r2SCAN meta-GGA gives cadmium mercury magnesium selenide (CdHg3MgSe5) (Imm2) a volume of 28.8 Å³/atom.
DFT (PBEsol) predicts that Al4 N3 P1 (Amm2) has a density of states within about 0.2 eV of the Fermi level of 0.077 states/eV per atom, a shear modulus (Hill average) of 76.01 GPa, a Young's modulus (Hill average) of 194.8 GPa, a Poisson's ratio (Hill average) of 0.281, a Vickers hardness (empirical estimate) of 11.48 GPa and a longitudinal speed of sound in a polycrystal of 9.167 km/s.
MACE-MPA-0 (machine-learned potential) predicts that intermetallic RuPt6Ag3 (P3m1) has a shear modulus (Hill average) of 47.03 GPa, a Young's modulus (Hill average) of 129.9 GPa, an elastic constant C11 of 309.0 GPa, an elastic constant C12 of 162.4 GPa, an elastic constant C13 of 112.8 GPa and an elastic constant C33 of 256.6 GPa.
DFT (PBEsol) gives intermetallic V4Mo3Fe (P4/mmm) a net magnetic moment of 0.06 μB/atom.
SOGGA predicts that palladium tantalum fluoride (PdTaF6) (Fm-3m) (remark: doubtful: the average over energy may be far from the value at the Fermi level itself, and can even change the other way) has a density of states within about 0.2 eV of the Fermi level of 1.006 states/eV per atom.
DFT (PBEsol) gives C1 Hf1 N1 Ti1 (P4/mmm) a lowest optical phonon at the zone centre (negative if imaginary) of 226.5 cm⁻¹.
DFT (PBEsol) predicts that A15 Mo has a density of states within about 0.2 eV of the Fermi level of 0.627 states/eV per atom.
r2SCAN+D3(BJ) predicts that MgTe (P-3m1) has a calculated smallest direct gap of 2.528 eV. In experiments on MgTe (F-43m), the band gap is 3.6 eV.